{"compound": "(111) ZrCd₃ surface", "space_group": "Pm3̄m", "system": "7.5 Å thick layer", "method": "TM", "WF [eV]": 3.83}
{"compound": "BaPt2Al2", "space_group": "P4/nmm", "system": "(100) surface, 6.6 Å film", "method": "MACE-MPA-0 (machine-learned potential)", "surface energy per unit area [J m⁻²]": 0.76}
{"compound": "stannite-type Cu₂HgSiTe₄", "system": "Ru at the Si position, 1 of 5 replaced", "method": "LDA", "remark": "doubtful: it includes the strain energy of another functional's geometry", "energy of substitution [eV]": 1.18}
{"compound": "MgLa₂Pt₃Sn₄", "space_group": "P4̄m2", "system": "neutral Mg on the Sn site (site 3 of 3), periodic cell with 30 atoms", "method": "r2SCAN", "density of states within about 0.4 eV of the Fermi energy [states/eV per atom]": 0.427}
{"compound": "Mn₂AlO₆", "system": "(101̄0)-oriented slab, film thickness ~8 Å, plane indexed on the ordered lattice, Fe replacing the outermost Mn atoms", "method": "EV93", "WF [eV]": 5.89}
{"compound": "gamma-gallium selenide", "system": "Re at the Ga position (site 2 of 2), 12.5% Re doping", "method": "r2SCAN+rVV10", "remark": "doubtful: the moment doesn't fit the electron count, so bands are partly filled on this k-mesh", "net spin magnetisation per cell [Bohr magnetons]": 1.125, "largest local spin magnetic moment μ_spin [Bohr magnetons]": 0.671}
{"compound": "(100) In₂GaAl₂Sb₅ surface", "space_group": "I4̄m2", "system": "8.9 Å thick layer", "method": "PBEsol+D3", "calculated band gap E_g [eV]": 0.69}
{"compound": "HfZrIr4Zn2", "space_group": "P4/mmm", "system": "Sc substituting for Zr, 1 in 4", "method": "SOGGA", "remark": "doubtful: it includes the strain energy of another functional's geometry", "energy of substitution [eV]": 0.01}
{"compound": "Al₅P₂Sb₃", "space_group": "I4̄m2", "system": "O at the P position, 1 of 10 replaced", "method": "PBEsol", "remark": "doubtful: the result may have an error that comes from the set-up or the analysis", "largest local spin magnetic moment μ_spin [Bohr magnetons]": 0.112}
{"compound": "Cs₂SnCl₂At₂", "space_group": "I4/mmm", "method": "PET-MAD-S 1.6 (machine-learned potential)", "B_0 [GPa]": 14}
{"compound": "FeCo2Ni", "space_group": "P4mm", "system": "(110) surface, 3.5 Å film", "method": "r2SCAN", "remark": "doubtful: it includes the strain energy of another functional's geometry", "surface energy per unit area [J m⁻²]": 2.44}
{"compound": "LiAgCuPS₄", "space_group": "Aem2", "method": "SCAN", "calculated band gap E_g [eV]": 2.08}
{"compound": "CsFeS₂O₈", "space_group": "P3̄", "system": "neutral vacancy on the S sublattice, periodic cell with 36 atoms", "method": "HSE06", "remark": "not the ground state", "largest local spin magnetic moment μ_spin [Bohr magnetons]": 4.226}
{"compound": "(101) Ca₃MgAg₂ surface", "space_group": "P4/mmm", "system": "10.4 Å thick layer", "method": "vdW-DF-cx", "remark": "doubtful: it includes the strain energy of another functional's geometry", "surface energy per unit area [J m⁻²]": 1.04}
{"compound": "In4AlN5", "space_group": "Cm", "system": "neutral N vacancy (site 1 of 5), 30-atom cell, from the pure elements", "method": "PBEsol", "defect formation enthalpy ΔH_f [eV]": 2.04}
{"compound": "(100) Bi₂Se₂Te surface", "space_group": "Immm", "system": "10.6 Å thick layer", "method": "HSE12s", "calculated band gap E_g [eV]": 0.75, "observed": "bulk Bi2Se2Te (alloy, R-3m): band gap = 0.25 eV (ARPES at 10-80 K)"}
{"compound": "La2Au3ZnGa4", "space_group": "P-4m2", "system": "neutral H interstitial, 30-atom cell", "method": "HISS", "density of states within about 0.4 eV of the Fermi energy [states/eV per atom]": 0.330}
{"compound": "TiSnPtS₆", "space_group": "Cm", "method": "HSEsol", "calculated minimum vertical band gap [eV]": 1.693}
{"compound": "Ir2NiO6", "space_group": "P42/mnm", "method": "BEEF-vdW", "remark": "doubtful: it includes the strain energy of another functional's geometry", "E_form [eV per atom]": -0.76}
{"compound": "In₆TeS₂Se₃", "space_group": "Cm", "system": "neutral vacancy on the S sublattice (site 2 of 2), periodic cell with 36 atoms", "method": "LDA", "calculated largest energy gap near the Fermi level [eV]": 0.387, "calculated HOMO-LUMO gap [eV]": 0.387}
{"compound": "(110) ScIrCoGa surface", "space_group": "F4̄3m", "system": "10.7 Å thick layer", "method": "HSE06", "remark": "doubtful", "spin polarisation of the electronic states near the Fermi level [%]": 16.88}
{"compound": "(101) Rh₃Si surface", "space_group": "I4/mcm", "system": "8.6 Å thick layer", "method": "HSE06", "WF [eV]": 4.86}
{"compound": "CsSnS₃", "system": "(110)-oriented slab, thickness t ≈ 7 Å", "method": "WC", "electron affinity [eV]": 3.08}
{"compound": "ZrNb₂MoS₈", "space_group": "P3m1", "system": "neutral Mo on the Nb site (site 2 of 2), 36-atom supercell, elemental reference states", "method": "mBEEF", "remark": "doubtful: it includes the strain energy of another functional's geometry", "defect formation enthalpy ΔH_f [eV]": 1.11}